Simulation summary

Task: estimate the r²SCAN+rVV10 result for the (100) surface of HgTe (I-4m2) (5.9 Å film).
Answer: work function 5.10 eV
Experiment gives HgTe (F-43m) a work function of 5.9 eV.

Q: What does PBEsol give for NbWSe₄ (P-6m2)?
A: The mean density of states in a window of roughly ±0.4 eV centred on E_F is 0.411 states/eV per atom.

Q: What does PBE+D3(BJ) give for a sheet of Ga₂TeSe (P6₃mc) (2L)?
A: The cleaving energy is 0.32 J/m2.

Q: What does PBE give for RuPt4 (I4/mmm) (remark: without LO-TO splitting)?
A: The ω_max(Γ) is 213 cm⁻¹.

Task: estimate the HSE06@PBE result for a (010)-oriented surface of GeSiO₄ (Pc) (slab thickness = 21.4 Å).
Answer: computed E_g (direct) 4.728 eV

Q: What does r²SCAN give for Ga2NAs (P3m1)?
A: The ΔE_f is -0.18 eV/atom.

Q: What does r²SCAN give for a (010)-oriented surface of Co₂AsSb (Cm) (slab thickness = 5.5 Å)?
A: The computed energy band gap is 0.00 eV.

Task: estimate the r²SCAN result for a (001)-oriented surface of fcc palladium (slab thickness = 13.7 Å).
Answer: work function 5.11 eV
In experiments on Pd (fcc, Fm-3m), the work function is 5.12 eV.

Task: estimate the PBEsol result for Sn₂Si₃C₄Ge (R3m).
Answer: ΔE_f 0.46 eV/atom

Task: estimate the HSE06 result for the (11-20) surface of Si2GeSn (P3m1) (4.1 Å film, hydrogen-capped).
Answer: computed E_g (direct) 3.893 eV

Task: estimate the PBEsol result for the (010) surface of WMo (Cmmm) (11.1 Å film).
Answer: surface energy σ 3.32 J/m2

Task: estimate the PBE+D3(BJ) result for Ga₃SeS₂ (C2/m).
Answer: mean interlayer spacing ⟨d⟩ 7.797 Å

Task: estimate the PBE result for a (11-20)-oriented surface of Hg₅S₃Te₂ (R3m) (slab thickness = 6.6 Å).
Answer: IP 5.49 eV

Task: estimate the LDA result for the (110) surface of WGeSi (I4mm) (9.2 Å film) (remark: doubtful: it includes the strain energy of another functional's geometry).
Answer: surface energy σ 2.30 J/m2

Task: estimate the r²SCAN result for the neutral point defect V(Nb) in delta′-niobium nitride (P6₃/mmc) (nitrogen-rich, 36 atoms/cell).
Answer: formation enthalpy -0.37 eV

Q: What does r²SCAN+D3(BJ) give for the (110) surface of chalcopyrite CuAlS2 (I-42d) (3.8 Å film)?
A: The electron affinity is 3.10 eV.

Q: What does PET-OMat-S+D3(BJ) (machine-learned potential) give for the neutral point defect V(Cs) in cubic perovskite cesium cadmium fluoride (40-atom simulation cell, with respect to the elemental phases)?
A: The formation enthalpy is 5.73 eV.

Task: estimate the SevenNet-l3i5 (machine-learned potential) result for AlCu (P4/mmm) (remark: doubtful: it relaxed to a cell whose proportions differ from the given one's by over 8%).
Answer: V/N 13.4 Å^3/atom
In the lab, AlCu (C2/m) shows a volume of 14.03 Å³/atom (diffraction).

Task: estimate the revTPSS result for the neutral point defect Snᵢ in Sn (tin) (P6₃/mmc) (32-atom simulation cell, with respect to the elemental phases) (remark: doubtful: it includes the strain energy of another functional's geometry).
Answer: formation enthalpy 0.69 eV

Task: estimate the LDA result for MgZn₂HgSe₄ (Pmm2).
Answer: V/N 24.5 Å^3/atom

Q: What does PBEsol give for TiSn₂S₃Se₃ (P3m1) (remark: doubtful: it includes the strain energy of another functional's geometry)?
A: The ΔE_f is -0.64 eV/atom.

Q: What does r²SCAN give for Si₃C (P3m1)?
A: The mean density of states in a window of roughly ±0.4 eV centred on E_F is 0.161 states/eV per atom.

Q: What does r²SCAN give for a (11-20) film of ScB₂ (scandium diboride) (ca. 8 Å thick, outermost scandium exchanged for magnesium) (remark: doubtful)?
A: The mean density of states in a window of roughly ±0.2 eV centred on E_F is 0.333 states/eV per atom.

Task: estimate the PET-MAD-S 1.6+D3(BJ) (machine-learned potential) result for WMoSe₄ (Pmma).
Answer: V/N 20.8 Å^3/atom